{"compound": "NiAs-type NiS", "system": "no spin", "method": "r2SCAN meta-GGA", "theoretical density [g/cm^3]": 5.72, "cohesive energy per atom [eV atom⁻¹]": 4.15, "DOS at E_F [per eV per atom]": 0.624, "experiment": "NiS (NiAs type, P63/mmc): density = 5.5 g/cm³; NiS (phase not stated): cohesive energy = 797 kJ/mol (heats of formation)"}
{"compound": "RbMnSb2", "space_group": "I4/mmm", "method": "r2SCAN meta-GGA", "computed energy band gap [eV]": 0.00}
{"compound": "LaRhPtGa3", "space_group": "P-6m2", "method": "DFT (PBE)", "theoretical density [g/cm^3]": 9.61, "signed distance to the hull of all other phases (positive above) [meV atom⁻¹]": 81, "cohesive energy per atom [eV atom⁻¹]": 4.64, "DOS at E_F [per eV per atom]": 0.80}
{"compound": "CdI2-type TiTe2", "method": "DFT (PBE)", "E_f [eV atom⁻¹]": -0.70, "experiment": "formation enthalpy = -50.9 kcal/mol"}
{"compound": "Cs3TlF6", "space_group": "R-3", "method": "r2SCAN meta-GGA", "V/N [Å³ per atom]": 23.6, "experiment": "Cs3TlF6 (I4/mmm): volume = 22.22 Å³/atom (diffraction)"}
{"compound": "CrMn5AlGe", "space_group": "R3m", "method": "r2SCAN meta-GGA", "maximum local magnetic moment [Bohr magnetons]": 3.73, "magnetization [T]": 0.74, "abs((N_↑ − N_↓)/(N_↑ + N_↓)) at E_F [%]": 7}
{"compound": "TmPdH3", "space_group": "Pm-3m", "method": "r2SCAN meta-GGA", "E_f [eV atom⁻¹]": -0.46}
{"compound": "TlHgInTe4", "space_group": "I-4", "method": "r2SCAN+rVV10", "computed energy band gap [eV]": 0.41}
{"compound": "MgPtO3", "space_group": "R-3", "system": "pH: 7", "method": "a Pourbaix diagram", "ΔG_pbx (pH 7, 1.23 V) [eV atom⁻¹]": 0.15, "mole fraction of constituent elements other than O and H leached or evolved as gas at 1.23 V, pH 7 [%]": 50, "volume of oxygen-bearing solid decomposition products relative to the original volume at 1.23 V and pH 7": 0.6}
{"compound": "MgV2Cl6", "space_group": "R3", "method": "r2SCAN+U", "V/N [Å³ per atom]": 21.9}
{"compound": "NiMn12Cl20F6", "space_group": "P-3", "method": "r2SCAN+U+rVV10", "total magnetic moment per atom [μB/atom]": 1.49}
{"compound": "Ca3Mn2P2F4", "space_group": "I4/mmm", "method": "r2SCAN meta-GGA", "maximum local magnetic moment [Bohr magnetons]": 3.59, "magnetization [T]": 0.00, "FM stabilisation energy against the most favourable competing order [meV per magnetic atom]": -544}
{"compound": "Sm4Sc22Au7", "space_group": "R-3", "method": "r2SCAN meta-GGA", "remark": "4f moments left out; the magnetic order is undecided", "maximum local magnetic moment [Bohr magnetons]": 0.32, "magnetization [T]": 0.02, "abs((N_↑ − N_↓)/(N_↑ + N_↓)) at E_F [%]": 25}
{"compound": "hexagonal Cs2NaGaF6", "method": "HSE06 hybrid DFT", "computed lowest direct bandgap [eV]": 8.66}
{"compound": "U3TaSb5", "space_group": "P63/mcm", "method": "r2SCAN+rVV10", "theoretical density [g/cm^3]": 11.01, "cohesive energy per atom [eV atom⁻¹]": 5.01, "DOS at E_F [per eV per atom]": 0.64}
{"compound": "CaMgAu5", "space_group": "I-4m2", "method": "r2SCAN meta-GGA", "total magnetic moment per atom [μB/atom]": 0.00}
{"compound": "RbAg3Te2", "space_group": "P-1", "method": "r2SCAN+rVV10", "theoretical density [g/cm^3]": 6.55, "cohesive energy per atom [eV atom⁻¹]": 3.01}
{"compound": "Ac2Pt2In", "space_group": "P4/mbm", "method": "r2SCAN meta-GGA", "theoretical density [g/cm^3]": 11.79, "signed distance to the hull of all other phases (positive above) [meV atom⁻¹]": 35, "cohesive energy per atom [eV atom⁻¹]": 5.26, "DOS at E_F [per eV per atom]": 0.60}
{"compound": "Cu3O4", "space_group": "C2/m", "method": "r2SCAN+rVV10", "E_f [eV atom⁻¹]": -0.66}
{"compound": "beta-BaZrF6", "method": "HSE06 hybrid DFT", "computed energy band gap [eV]": 8.83}
{"compound": "Mn4Si", "space_group": "I4/m", "method": "DFT-LDA", "net magnetization after relaxing the spin orientations [T]": 0.00, "ΔE = E(FM) − E(lowest order, noncollinear included) [meV per magnetic atom]": 175}
{"compound": "Ho2CuGe4O12", "space_group": "P-1", "method": "DFT (PBE)", "E_f [eV atom⁻¹]": -2.06}
{"compound": "HB3O5", "space_group": "Pca21", "method": "GW (G0W0@r2SCAN)", "computed energy band gap [eV]": 11.51}
{"compound": "cubic Tl2SiF6", "method": "HSE06 hybrid DFT", "E_f [eV atom⁻¹]": -2.77}